First-principles data

formula & space group & system & functional & remark & result & measured \\
\hline
scheelite-type YVO4 & I41/a & - & HISS & - & computed widest gap near the Fermi level 5.381 eV; computed gap between filled and empty levels 5.381 eV & YVO4 (zircon, I41/amd): band gap 3.8 eV (single crystal, optical absorption and reflectance) \\
ordered Zr$_{0.25}$Ti$_{0.75}$Se$_{2}$ & P$\bar{3}$m1, no. 164 & - & OFR2 & doubtful: it includes the strain energy of another functional's geometry & energy of mixing from TiSe2 and ZrSe2 in the P-3m1 structure 15.42 meV/atom & - \\
V$_{7}$Ni & Im$\bar{3}$m, no. 229 & Co at the Ni position (Co$_{Ni}$), 1-in-4 replacement & DFT (PBEsol) & - & density of states within about 0.4 eV of the Fermi level 1.319 states/eV per atom & - \\
ZrIn$_{7}$S$_{8}$ & Cm, no. 8 & two dopants in close proximity & DFT (PBEsol) & - & lattice constant a 7.824 Å; lattice constant b 15.57 Å; lattice constant c 11.93 Å; shortest distance between the two Zr atoms 4.117 Å & - \\
ScTiP & P4/nmm, no. 129 & - & DFT (PBEsol) & - & volume 16.1 Å³/atom & - \\
Ir$_{2}$AuZn$_{3}$ & P4/mmm, no. 123 & - & r²SCAN+SOC & doubtful: it includes the strain energy of another functional's geometry & formation energy -0.21 eV/atom & - \\
Sn$_{3}$Ge$_{4}$(100) slab & C2/m, no. 12 & 14.1 Å slab, dangling bonds saturated with H & PET-MAD-S 1.6 (machine-learned potential) & - & surface energy relative to the bulk and H2 molecules 0.505 J/m² & - \\
LaIrGe & P2$_{1}$3, no. 198 & - & r2SCAN meta-GGA & - & volume 23.0 Å³/atom & - \\
KAgC$_{2}$(110) slab & P4/mmm, no. 123 & slab thickness = 12.0 Å & HSE06 hybrid DFT & - & electron affinity 2.38 eV & - \\
VNi$_{2}$Al & P4/mmm, no. 123 & - & PET-OMat-S (machine-learned potential) & - & formation energy -0.39 eV/atom & - \\
Cu3In & I4/mmm & (100) surface, 5.7 Å film & r²SCAN+SOC & doubtful: it includes the strain energy of another functional's geometry & surface energy 1.30 J/m2 & - \\
MnFe$_{5}$CoNi & Immm, no. 71 & neutral Ni on the Co site (Ni$_{Co}$), periodic cell with 32 atoms & r2SCAN meta-GGA & - & density of states within about 0.4 eV of the Fermi level 0.714 states/eV per atom; spin polarisation near the Fermi level -51.62 %; net spin moment of the cell 77.89 μB; largest spin moment on one atom 3.001 μB & - \\
Sc10Ge4N3 & I4/mmm & S substituting for N (site 1 of 2), 1 in 6 & DFT (PBEsol) & - & density of states within about 0.4 eV of the Fermi level 0.655 states/eV per atom & - \\
CeSn(10$\bar{1}$0) slab & P6$_{3}$/mmc, no. 194 & slab thickness = 11.3 Å & HSE06 hybrid DFT & doubtful & density of states within about 0.2 eV of the Fermi level 1.750 states/eV per atom & - \\
Ba2SrNb2O8 & R-3m & - & DFT (PBEsol) & - & volume 16.6 Å³/atom & - \\
TiS & P$\bar{6}$m2, no. 187 & W at the Ti position (W$_{Ti}$), 1-in-18 replacement & SOGGA & doubtful: it includes the strain energy of another functional's geometry & substitution energy 2.71 eV & - \\